First-principles data

Q: What does PBEsol give for FePt2Ni in P4/mmm (+2% biaxial strain in the (110) plane)?
A: The net magnetization is 1.20 μB per atom.

Task: estimate the optB86b-vdW result for YMn2GeC in Cmcm (spins alternating (100) planes).
Answer: net magnetization 0.00 μB per atom

Task: estimate the PBEsol result for cobalt difluoride in P4₂/mnm (-4.5% biaxial strain in the (001) plane).
Answer: net magnetization 0.00 μB per atom

Task: estimate the PBE result for Nb₅Mn₄P₄ in I4/m.
Answer: net magnetization 0.00 μB per atom

Q: What does PBE+U give for CsVMoO6 in Imma?
A: The net magnetization is 0.00 μB per atom.

Q: What does r²SCAN give for Tl₆MnGe₂F₁₈ in P3̄m1?
A: The net magnetization is 0.11 μB per atom.

Q: What does PBE give for NbTi₃O₈ in C222 (+1% biaxial strain in the (001) plane, other dimensions held)?
A: The net magnetization is 0.04 μB per atom.

Q: What does rSCAN give for CdFeO₂ in Pmmm?
A: The net magnetization is 0.00 μB per atom.

Q: What does rSCAN give for H₃Cu₂O₃I in R3̄m?
A: The net magnetization is 0.22 μB per atom.

Q: What does HSE06 give for CdHgMn2S4 in P3m1 (remark: not the ground state)?
A: The net magnetization is 1.25 μB per atom.

Q: What does r²SCAN give for CoPb2TeO6 in Fm-3m (remark: not the ground state)?
A: The net magnetization is 0.30 μB per atom.

Q: What does r²SCAN give for dimanganese arsenide in P4/nmm (spins ferromagnetic)?
A: The net magnetization is 1.82 μB per atom.

Task: estimate the PBEsol result for RuCo₃Cu₂ in Pmmm.
Answer: net magnetization 0.91 μB per atom

Experiment gives SrRuO3 (orthorhombic perovskite, Pnma) a saturation moment per atom of 0.32 μB (single crystal, magnetization).
Q: What does revTPSS give for monostrontium ruthenate in I4/mcm?
A: The net magnetization is 0.39 μB per atom.

Q: What does PBE give for Li₂Ni₃SbO₈ in R3̄m (+1.5% biaxial strain in the (0001) plane)?
A: The net magnetization is 0.21 μB per atom.

Q: What does PBE give for Mn₃Co₃Sn₂ in P4mm (remark: not the ground state)?
A: The net magnetization is 1.33 μB per atom.

Task: estimate the LDA result for Mn2Co4GeSb in R-3m (-3% biaxial strain in the (0001) plane).
Answer: net magnetization 1.18 μB per atom

Q: What does PBE give for Ni₂Al₂Si in P6₃/mmc?
A: The net magnetization is 0.00 μB per atom.

Q: What does PBE give for vanadium(IV) sulfide in P3̄m1 (on the lattice of HfS2)?
A: The net magnetization is 0.34 μB per atom.

Task: estimate the RPBE result for RuMnAl2 in P4/mmm (remark: doubtful).
Answer: net magnetization 0.63 μB per atom

Task: estimate the r²SCAN result for cubic PbVO₃ (spins ferromagnetic).
Answer: net magnetization 0.20 μB per atom

Q: What does r²SCAN give for CsVBr₃ in P6₃/mmc (spins ferromagnetic)?
A: The net magnetization is 0.60 μB per atom.

Task: estimate the LDA result for VFe₃N in P4/mmm (-1.5% biaxial strain in the (110) plane, other dimensions held).
Answer: net magnetization 0.50 μB per atom

Task: estimate the PBE+U result for ZnNi₄O₇ in C2/c.
Answer: net magnetization 0.00 μB per atom